Calculated properties

We ran DFT (PBEsol) on K2Cu2Cl3Br3 (Cm, no. 8) and found that its heat of formation is -1.06 eV atom⁻¹.
When YScAlN3 (P3m1, no. 156) is calculated with DFT (PBE), the heat of formation is -1.46 eV atom⁻¹.
When CsCl-type NiSi is calculated with DFT (PBEsol), the heat of formation is -0.39 eV atom⁻¹. Experiment gives NiSi (Pnma) a formation enthalpy of -86.3 kJ/mol.
When YSc3InN5 (Cm, no. 8) is calculated with DFT (PBE) (remark: doubtful: it includes the strain energy of another functional's geometry), the heat of formation is -1.39 eV atom⁻¹.
We ran DFT (PBE) on Ga4AlP5 (R3m, no. 160) and found that its heat of formation is -0.46 eV atom⁻¹.
When RuNiAl2 (P4/mmm, no. 123) is calculated with DFT-LDA, the heat of formation is -0.75 eV atom⁻¹.
When CdSnO2 (P2_1/m, no. 11) is calculated with DFT-LDA (remark: doubtful: it includes the strain energy of another functional's geometry), the heat of formation is -1.31 eV atom⁻¹.
When LiLaMgP2 (Pmmm, no. 47) is calculated with WC (remark: doubtful: it includes the strain energy of another functional's geometry), the heat of formation is -0.92 eV atom⁻¹.
We ran DFT (PBEsol) on Mg3ZnO4 (Cmmm, no. 65) and found that its heat of formation is -2.40 eV atom⁻¹.
When monoclinic Ba2BiTaO6 is calculated with TPSS (remark: doubtful: it includes the strain energy of another functional's geometry), the heat of formation is -2.57 eV atom⁻¹.
When Nb6CN5 (P2/m, no. 10) is calculated with r2SCAN meta-GGA, the heat of formation is -1.10 eV atom⁻¹.
We ran rev-vdW-DF2 on CuGaO2 (Cmc21) and found that its heat of formation is -1.18 eV atom⁻¹.
We ran PBE+D3(BJ) on ReSSe (P-3m1) and found that its heat of formation is -0.26 eV atom⁻¹.
When TaWO4 (P-6m2) is calculated with DFT (PBE) (remark: doubtful: it includes the strain energy of another functional's geometry), the heat of formation is -2.12 eV atom⁻¹.
When Sc2PbHfO6 (Pmn2_1, no. 31) is calculated with r2SCAN meta-GGA (remark: doubtful: it includes the strain energy of another functional's geometry), the heat of formation is -3.30 eV atom⁻¹.
When Sn3Si3N8 (R3) is calculated with rev-vdW-DF2 (remark: doubtful: it includes the strain energy of another functional's geometry), the heat of formation is -0.25 eV atom⁻¹.
We ran MACE-MPA-0 (machine-learned potential) on Ga4Al2N5P (P3m1, no. 156) and found that its heat of formation is -0.60 eV atom⁻¹.
We ran r2SCAN meta-GGA on rutile SnO2 (P4_2/mnm, no. 136) and found that its heat of formation is -1.87 eV atom⁻¹. In experiments on it, the formation enthalpy is -138.8 kcal/mol, or -2.006 eV/atom (rutile).
We ran PBE+D3(BJ) on BiSbSeTe2 (Cm, no. 8) and found that its heat of formation is -0.21 eV atom⁻¹.
We ran revPBE+D3(BJ) on CaSbBr (Fmmm) and found that its heat of formation is -1.28 eV atom⁻¹.
When SnSe2O6 (P2_1/c, no. 14) is calculated with SevenNet-l3i5 (machine-learned potential), the heat of formation is -1.04 eV atom⁻¹.
We ran DFT-LDA on anatase IrO2 (I41/amd) (remark: doubtful: it includes the strain energy of another functional's geometry) and found that its heat of formation is -0.87 eV atom⁻¹. In the lab, IrO2 (P42/mnm) shows a formation enthalpy of -243 kJ/mol (298 K, Barin thermochemical tables).
We ran DFT (PBEsol) on PdNi3GeSi3 (Pm, no. 6) and found that its heat of formation is -0.53 eV atom⁻¹.
When In2GaAs3 (P3m1, no. 156) is calculated with r2SCAN+D4, the heat of formation is -0.37 eV atom⁻¹.